Simulation summary

We ran DFT-PBEsol on Al10As8BiP (space group P-4) and found that its hole mass (harmonic mean over directions) is 0.235 m_e and its energy of mixing from Al5As4Bi and Al5As4P in the I-4 structure is 8.294 meV/atom.
We ran DFT-PBEsol on a substitutional lithium impurity at the silver site in PtAgCu5Al (space group R3m) (1/4 substitution) and found that its substitution energy is -0.77 eV.
We ran DFT-r2SCAN on a substitutional germanium impurity at the aluminum site in Zr6RhAl2 (space group P-62m) (1/6 substitution) and found that its lattice constant a is 7.974 Å, its lattice constant c is 3.370 Å, its mean distance from the doped site to its 11 nearest neighbours is 3.033 Å and its change in volume per atom is -0.386 %.
When a neutral lithium-on-sodium antisite in ordered Na0.5Li0.5TaS2 (space group P-3m1) (72-atom host supercell, chemical potentials taken from the elemental phases) is calculated with DFT-HSE06 (remark: doubtful: it includes the strain energy of another functional's geometry), the formation energy is -0.14 eV.
We ran r2SCAN+D3(BJ)-ATM on RaAs2O6 (space group P-31m) and found that its formation energy is -1.91 eV/atom.
When the η-trimanganese dinitride(101) surface (t_film = 10.9 Å) is calculated with DFT-PBEsol (remark: not the ground state; doubtful), the work function is 4.33 eV.
We ran PBEsol+DMFT on AgNiTe2 (space group R-3m) and found that its largest lasting moment of a d shell in the paramagnet is 0.157 μB and its largest instantaneous moment of a d shell is 1.015 μB.
When the CrRu2(100) surface (space group C2/m) (t_film = 18.5 Å) is calculated with v2-sregTM, the calculated band gap is 0.00 eV.
We ran DFT-HSE06 on ordered Hg0.2Zn0.8Se0.4Te0.6 (space group Cm) and found that its calculated widest gap near the Fermi level is 0.636 eV and its calculated gap between filled and empty levels is 0.636 eV.
When a freestanding sheet of 3R-Lu2CCl2 (2-layer slab) is calculated with HSE06+D3, the mean distance to the nearest neighbour is 2.553 Å, the height between the outermost atoms is 15.30 Å and the mean spacing of the layers is 9.250 Å.
When the (100) surface of NbSn2 (space group I4/mmm) (9.1 Å film) is calculated with PET-MAD-S 1.6 (machine-learned potential), the surface energy is 1.45 J/m2.
When a neutral Hg-on-Rb antisite in Rb2PdHg2Cl8 (space group C2/m) (26-atom cell, from the pure elements) is calculated with DFT-HSE06, the formation energy is 4.31 eV.
When Pd8Si (space group I4/mmm) is calculated with DFT-PBEsol, the density of states within about 0.4 eV of the Fermi level is 0.988 states/eV per atom.
When Sb substituting for C in 3R β-CuCNS (space group R3m) (1 in 8) is calculated with MACE-MPA-0 (machine-learned potential) (remark: doubtful), the substitution energy is 1.85 eV.
When a substitutional lead impurity at the germanium site (site 1 of 3) in ordered Sn0.4Ge0.6S0.4Se0.6 (space group Cm) (1/9 substitution) is calculated with PET-MAD-S 1.6 (machine-learned potential), the substitution energy is -1.13 eV.
We ran DFT-PBEsol on the BaTeI(010) surface (space group Immm) (t_film = 13.0 Å) and found that its surface energy is 0.13 J/m2.
When tin(IV) oxide (SnO2) (space group P6_322) is calculated with SevenNet-0 (machine-learned potential), the volume is 24.6 Å³/atom. As measured, SnO2 (P42/mnm) has a volume of 11.91 Å³/atom (diffraction).
When TaWN (space group P4/nmm) is calculated with SCAN+rVV10, the volume is 12.3 Å³/atom.
When a neutral vacant sodium site (site 1 of 2) in Na2TlBiI6 (space group R3) (30-atom supercell) is calculated with DFT-r2SCAN, the mean outward shift of the defect site's first shell of neighbours is 0.065 Å and the largest shift of a host atom is 0.364 Å.
We ran HISS+SOC on a neutral arsenic-on-antimony antisite (site 3 of 3) in Ga3AsSb2 (space group Pmm2) (24-atom supercell) and found that its calculated widest gap near the Fermi level is 0.533 eV and its calculated gap between filled and empty levels is 0.533 eV.
We ran rev-vdW-DF2 on a neutral niobium-on-hafnium antisite (site 2 of 2) in Hf5NbN6 (space group R32) (48-atom supercell) and found that its density of states within about 0.4 eV of the Fermi level is 0.297 states/eV per atom.
When the (100) surface of Ti3Ga (space group Pmmn) (9.2 Å film) is calculated with r2SCAN+rVV10, the surface energy is 2.25 J/m2.
We ran DFT (LDA) on Sc2Al3Ge2 (space group C2/m) and found that its density of states within about 0.2 eV of the Fermi level is 0.328 states/eV per atom.
We ran DFT-r2SCAN on O substituting for N (site 2 of 2) in Hf5N4 (space group R-3m) (1 in 16) and found that its substitution energy is -0.93 eV.